{"formula": "Zn4CdMg2O7", "sg": "R3m", "case": "uniaxial [0001] strain of -3%", "xc": "r2SCAN", "calculated band gap [eV]": 0.99}
{"formula": "Sr2PI", "sg": "R-3m", "xc": "PET-OMat-S (machine-learned potential)", "c44 [GPa]": 15.03, "Poisson's ratio (Voigt–Reuss–Hill average)": 0.241, "polycrystalline P-wave velocity [km s⁻¹]": 3.559, "vt (polycrystal) [km s⁻¹]": 2.079, "Debye temperature from elastic wave velocities [K]": 209.4}
{"formula": "Al3PAs2", "sg": "I-4m2", "xc": "LDA", "hole effective mass (harmonic mean over directions) [m₀]": 0.273, "shear modulus (VRH average) [GPa]": 44.94, "polycrystalline Young's modulus (Hill) [GPa]": 113.3, "c11 [GPa]": 148.1, "c12 [GPa]": 30.99}
{"formula": "TiZrHf6P2", "sg": "P4/mmm", "xc": "HSE06", "formation enthalpy [eV/atom]": -0.28}
{"formula": "CuKF6", "sg": "R-3", "xc": "HSE06", "c44 [GPa]": 5.73, "polycrystalline P-wave velocity [km s⁻¹]": 2.582, "vt (polycrystal) [km s⁻¹]": 1.336, "Debye temperature from elastic wave velocities [K]": 181.3}
{"formula": "C4H6I2N2Zn", "sg": "Cmcm", "case": "under 8 GPa pressure", "xc": "rVV10", "remark": "without LO-TO splitting", "ω_max(Γ) [cm^-1]": 3190}
{"formula": "Hf2Se", "sg": "P6_3/mmc", "xc": "optB88-vdW", "electronic density of states near the Fermi level (within about 0.2 eV) [states/eV per atom]": 0.380}
{"formula": "Al2Ga3N3Sb2", "sg": "Cm", "xc": "SevenNet-l3i5 (machine-learned potential)", "remark": "without LO-TO splitting", "ω_max(Γ) [cm^-1]": 651}
{"formula": "Pt2Co4Fe2Mn", "sg": "P3m1", "case": "biaxially strained by +2% in the (0001) plane, cell otherwise fixed", "xc": "HISS", "remark": "doubtful: the cells may be in different spin or electronic states, so their differences needn't come from the stated change", "electronic density of states near the Fermi level (within about 0.2 eV) [states/eV per atom]": 0.256, "degree of spin polarisation around EF [%]": -14.47, "highest spin magnetic moment among all atomic sites [μ_B]": 3.948}
{"formula": "CuSrSeF", "sg": "P4/nmm", "case": "at the lattice parameters of SrCuSF", "xc": "PBEsol", "εs": 10.9}
{"formula": "PtNb", "sg": "P2/m", "xc": "BLYP", "electronic density of states near the Fermi level (within about 0.2 eV) [states/eV per atom]": 0.606}
{"formula": "TlMg5Ag4", "sg": "P4/mmm", "case": "biaxially strained by +4.5% in the (001) plane, cell otherwise fixed", "xc": "r2SCAN", "R at 589 nm [%]": 81.36, "RI at 589 nm": 1.115, "imaginary part of the refractive index at 589 nm": 4.411, "RI at 193 nm": 0.519, "imaginary part of the refractive index at 193 nm": 1.314}
{"formula": "AlMn3Cr2", "sg": "P4/mmm", "case": "under 5 GPa pressure", "xc": "SCAN", "electronic density of states near the Fermi level (within about 0.2 eV) [states/eV per atom]": 0.465}
{"formula": "Al3Ni", "sg": "Pmmm", "case": "biaxially strained by -0.8% in the (001) plane", "xc": "PET-OMAD-S (machine-learned potential)", "remark": "without LO-TO splitting", "ω_max(Γ) [cm^-1]": 378}
{"formula": "AuCaAs", "sg": "P-6m2", "case": "uniaxial [1-100] strain of -1.2%", "xc": "MACE-MPA-0 (machine-learned potential)", "cell volume per atom [Å3/atom]": 23.0}
{"formula": "PtRbCsH4", "sg": "I-4m2", "xc": "RPA@r2SCAN", "formation enthalpy [eV/atom]": -0.40}
{"formula": "Ni9ScMg2", "sg": "R-3m", "case": "biaxially strained by -1% in the (0001) plane", "xc": "PET-OMat-S (machine-learned potential)", "cell volume per atom [Å3/atom]": 12.7}
{"formula": "InPt2", "sg": "P6_3/mmc", "case": "biaxially strained by +2% in the (0001) plane", "xc": "HSE06", "cell volume per atom [Å3/atom]": 17.3}
{"formula": "In3B5N5P3", "sg": "P3m1", "xc": "r2SCAN+D3(BJ)", "electronic density of states near the Fermi level (within about 0.4 eV) [states/eV per atom]": 0.303}
{"formula": "NbCu3S4", "sg": "I-42m", "xc": "PET-OMAD-S (machine-learned potential)", "bulk modulus [GPa]": 92}
{"formula": "Sc5FeAg4", "sg": "P4/mmm", "xc": "SCAN", "electronic density of states near the Fermi level (within about 0.2 eV) [states/eV per atom]": 0.659}
{"formula": "PbSn3MgSe5", "sg": "Cm", "case": "uniaxial [001] strain of +1%", "xc": "HSE06", "calculated band gap [eV]": 0.39}
{"formula": "CaWS4", "sg": "I41/a", "xc": "r2SCAN", "formation enthalpy [eV/atom]": -1.07}
{"formula": "VRuCoGa", "sg": "P4mm", "xc": "PBEsol", "total magnetic moment per atom [μB per atom]": 0.24, "measured": "VRuCoGa (alloy, Pm-3m): saturation moment per atom = 0.21 μB (5 K, VSM magnetisation isotherm up to 40 kOe)"}
{"formula": "Cu7Rh", "sg": "Fm-3m", "case": "biaxially strained by -2% in the (001) plane", "xc": "PET-MAD-S 1.6 (machine-learned potential)", "energy relative to the unstrained structure [meV atom⁻¹]": 5.475, "mean biaxial stress (tension positive) [GPa]": -4.028}
{"formula": "ZnSbAs", "sg": "P3m1", "case": "-1.5% biaxial strain in the (0001) plane", "xc": "r2SCAN", "strain perpendicular to the (0001) plane [%]": 1.413}
{"formula": "ordered Cd0.5Zn0.5Te", "sg": "P-4m2", "xc": "PBEsol", "photon energy at which the absorption coefficient reaches 10 μm⁻¹ [eV]": 2.184, "R at 589 nm [%]": 32.87, "RI at 589 nm": 3.643, "imaginary part of the refractive index at 589 nm": 0.390, "RI at 193 nm": 1.173, "imaginary part of the refractive index at 193 nm": 2.296}
{"formula": "Sr2CrNbO6", "sg": "Fm-3m", "case": "spins alternating (111) planes", "xc": "r2SCAN", "total magnetic moment per atom [μB per atom]": 0.00}
{"formula": "Sr3Li2Fe2O5Se2", "sg": "I4/mmm", "xc": "PET-OMat-S (machine-learned potential)", "bulk modulus [GPa]": 74}
{"formula": "Sr12Si3GeO4", "sg": "Pm", "case": "uniaxial ε_[001] = +3%, ε⊥ = 0", "xc": "PBEsol", "calculated smallest direct gap [eV]": 0.370}
{"formula": "Al6MnGe2", "sg": "P-62m", "xc": "WC", "calculated band gap [eV]": 0.00}
{"formula": "Rh2RuTi3", "sg": "P4/mmm", "xc": "PBEsol", "formation enthalpy [eV/atom]": -0.74}